Calculated properties

According to DFT-PBE, Al3Ga2InSb6 [P31m, #157] (-3.6% strain along the [0001] axis, no transverse cell relaxation) (remark: doubtful: the gap is so narrow that the bands may be inverted) has a hole mass (harmonic mean over directions) of 1.413 m_e.
At the DFT-PBEsol level, Al2GaInN4 [P-6m2, #187] (at a pressure of 4 GPa) shows a hole mass (harmonic mean over directions) of 0.589 m_e.
According to PBE+U, Eu3PdNiAg [P21/m] has a largest spin moment on one atom of 6.770 μB.
According to PET-MAD-S 1.6 (machine-learned potential), SnSi9 [I-4m2, #119] (ε_[001] = +0.5%, uniaxial) has a volume of 21.5 Å³ per atom.
According to DFT (LDA), Ba2SbVO6 [P4/mmm] (remark: doubtful: it includes the strain energy of another functional's geometry) has a formation energy of -2.68 eV per atom.
At the PBE+D3(BJ) level, HgO2 [Pa-3, #205] shows a calculated band gap of 0.00 eV.
In the lab, SbNbO4 (Pna21) at ambient pressure shows a volume of 13.47 Å³/atom (diffraction). According to DFT-r2SCAN, SbNbO4 [Cmmm, #65] (at a pressure of 4 GPa) has a volume of 13.1 Å³ per atom.
According to DFT-r2SCAN, MnCuNa4F8 [P4/mmm, #123] has a largest spin moment on one atom of 4.560 μB.